Computed values

| compound | space group | system | method | remark | result | lab value |
|---|---|---|---|---|---|---|
| tetragonal WVO$_{4}$ (tungsten vanadium oxide) | I4$_{1}$md | uniaxial [100] strain of +3%, laterally clamped | r2SCAN meta-GGA | - | DOS within ~0.4 eV of E$_{F}$ 0.367 states/eV per atom; E$_{strain}$ 14.59 meV atom⁻¹; uniaxial stress (+ tensile, − compressive) 14.92 GPa | - |
| trigonal Ag$_{2}$CrFS$_{2}$ | P$\bar{3}$m1 | ferromagnetic alignment | DFT (PBEsol) | - | volume 15.7 Å^3/atom | - |
| MnFe3PtNi3 | Cm | +3.6% shear strain between [010] and [001] | HSE06 hybrid DFT | not the ground state | calculated band gap E$_{g}$ 0.00 eV | - |
| orthorhombic Bi$_{2}$WO$_{6}$ (bismuth tungsten oxide) | Aea2 | ε$_{biax}$ = -4.5% in the (001) plane, all other strains zero | r2SCANh | - | calculated band gap E$_{g}$ 2.95 eV | - |
| hexagonal ThBi intermetallic | P6$_{3}$/mmc | - | SOGGA11 | - | elastic Debye temperature θ$_{D}$ 164.5 K | - |
| monoclinic BiGaIn$_{3}$P$_{3}$ | Cm | - | PET-OMAD-S (machine-learned potential) | - | bulk modulus K 55 GPa | - |
| CaYCo2Al | Imm2 | - | MACE-MPA-0 (machine-learned potential) | - | bulk modulus K 74 GPa | - |
| monoclinic C$_{10}$H$_{4}$Br$_{2}$N$_{4}$S$_{4}$ | P2$_{1}$/c | pressure: 2 GPa | r2SCAN+D3(BJ) | - | calculated lowest direct bandgap 1.360 eV | - |
| rocksalt SeY | Fm$\bar{3}$m | - | HSE06 hybrid DFT | - | volume 23.6 Å^3/atom | volume 23.19 Å³/atom (diffraction) |
| Y2Sc2O | P4/mmm | at 2 GPa | r2SCAN meta-GGA | - | relative volume variation -2.811 % | - |
| trigonal Ca$_{2}$Cl$_{2}$Te | P$\bar{3}$m1 | - | rev-vdW-DF2 | - | G$_{VRH}$ 15.54 GPa; E$_{VRH}$ 40.97 GPa; single-crystal elastic constant C11 62.22 GPa; single-crystal elastic constant C12 28.82 GPa; single-crystal elastic constant C13 34.33 GPa | - |
| orthorhombic Sr$_{2}$Rh$_{2}$Ru intermetallic | Immm | - | PET-OMat-S (machine-learned potential) | - | heat of formation -0.03 eV per atom | - |
| monoclinic YNaPb$_{2}$S$_{4}$ (yttrium sodium lead sulfide) | P2/m | - | SCAN+rVV10 | - | harmonic mean of the directional hole effective masses 0.391 m_e | - |
| α-quartz GeO$_{2}$ | - | ε_[0001] = -3%, uniaxial | MGGAC | doubtful | harmonic mean of the directional hole effective masses 3.527 m_e | - |
| monoclinic Pb$_{3}$SeTe$_{5}$Zn$_{3}$ | P2/m | - | r2SCAN meta-GGA | - | heat of formation -0.33 eV per atom | - |
| tetragonal YPd$_{5}$Te (yttrium palladium telluride) | P4/mmm | - | BEEF-vdW | - | reflectance at 589 nm 54.27 %; index of refraction n for 589 nm light 2.831; k (589 nm) 3.176; index of refraction n for 193 nm light 1.125; k (193 nm) 1.896 | - |
| trigonal AlGa$_{2}$N$_{2}$P | P3m1 | pressure: 5 GPa | r2SCAN meta-GGA | - | DOS within ~0.2 eV of E$_{F}$ 0.068 states/eV per atom | - |
| monoclinic MgBi$_{2}$O$_{4}$ (magnesium bismuth oxide) | C2/m | - | r2SCAN+rVV10 | - | volume 14.1 Å^3/atom | - |
| monoclinic Ba$_{2}$BiO$_{6}$Ta | - | - | MACE-MPA-0 (machine-learned potential) | - | relative energy E$_{rel}$ (reference: Pmm2 structure) -86.81 meV atom⁻¹ | - |
| TaMnCu6 | P4/mmm | - | r2SCAN meta-GGA | - | volume 12.9 Å^3/atom | - |
| trigonal Bi$_{2}$Se (bismuth selenide) | P$\bar{3}$m1 | shear strain of +0.75% between the [11$\bar{2}$0] and [1$\bar{1}$00] directions | GFN1-xTB (tight binding) | - | E$_{strain}$ 0.227 meV atom⁻¹; σ$_{shear}$ 0.343 GPa | - |
| cubic Fe$_{6}$GeO$_{8}$ | Fm$\bar{3}$m | pressure: 6 GPa | MACE-MPA-0 (machine-learned potential) | - | volume 13.2 Å^3/atom | - |
| tetragonal ordered W$_{0.75}$Mo$_{0.25}$O$_{3}$ | I4mm | -2% equibiaxial strain in (110) | GW (G0W0 from r2SCAN) | - | calculated band gap E$_{g}$ 1.09 eV | - |
| tetragonal Co$_{2}$ZrSi$_{2}$ (cobalt zirconium silicide) | I4/mmm | +1.5% equibiaxial strain in (100) | DFT (PBEsol) | - | DOS within ~0.2 eV of E$_{F}$ 0.515 states/eV per atom; E$_{strain}$ 6.298 meV atom⁻¹; mean biaxial stress (tension positive) 5.134 GPa | - |